Computed values

ScGaN2 (P4/mmm) | WC | mean atomic volume: 10.5 A^3/atom
Mg2SeS (P4/mmm) | DFT (PBEsol) | calculated direct gap Eg,dir: 2.215 eV
PtPd2NiSi4 (Pm) | MACE-MPA-0 (machine-learned potential) | lowest zone-center optical phonon frequency (negative if imaginary): 68.78 1/cm
In8Te3Se3S2 (Pm), biaxial ε∥ = -1%, (001) plane | PBE+D3(BJ) | mean atomic volume: 30.3 A^3/atom
L12 NbCo3 (Pm-3m), at 7.5 gigapascals | DFT (LDA) | mean atomic volume: 11.1 A^3/atom
InSbSTe2, sheet | DFT (PBE) (remark: doubtful) | E_vac − E_CBM: 4.37 eV
LiCuS (P6_3/mmc), biaxial ε∥ = +2%, (0001) plane | PET-OMat-S+D3(BJ) (machine-learned potential) (remark: doubtful: it relaxed to a cell whose proportions differ from the given one's by over 8%) | strain energy Es: 7.931 meV per atom | half-trace of the in-plane stress tensor (compression negative): 4.465 GPa
InGaAl2Sb4 (P-4m2) | PW91 (remark: doubtful: it includes the strain energy of another functional's geometry) | formation energy from the elements: -0.16 eV atom⁻¹
WMo6C7 (P-6m2), biaxial ε∥ = -0.8%, (11-20) plane | DFT (r2SCAN) | density of states N(E) averaged over approximately EF ± 0.4 eV: 0.198 states/eV per atom | strain energy Es: 3.445 meV per atom | half-trace of the in-plane stress tensor (compression negative): -6.654 GPa
beta-brass (CuZn) (Pm-3m) | PET-OMAD-S (machine-learned potential) | formation energy from the elements: -0.11 eV atom⁻¹; vs experiment: formation enthalpy -23.9 kJ/mol
Al2NP (Cm) | PBEsol+D3 | lowest zone-center optical phonon frequency (negative if imaginary): 104.0 1/cm
Ga8TeSe7 (P3m1), biaxial ε∥ = -2.4%, (0001) plane | HSE06@PBE | calculated band gap: 0.97 eV